When Pb (Fm-3m) is measured, the volume is 30.32 Å³/atom (diffraction). At the PET-OMAD-S (machine-learned potential) level, Pb (Im-3m, No. 229) shows an average volume per atom of 29.9 Å³/atom.
At the DFT (r2SCAN) level, Ca2Rh3Cd (R-3m, No. 166) (at the lattice parameters of Ca2Rh3Zn) shows an average distance from each atom to its closest neighbor of 2.743 Å and a mean bond length between the Cd site and its 6 nearest neighbours of 2.597 Å.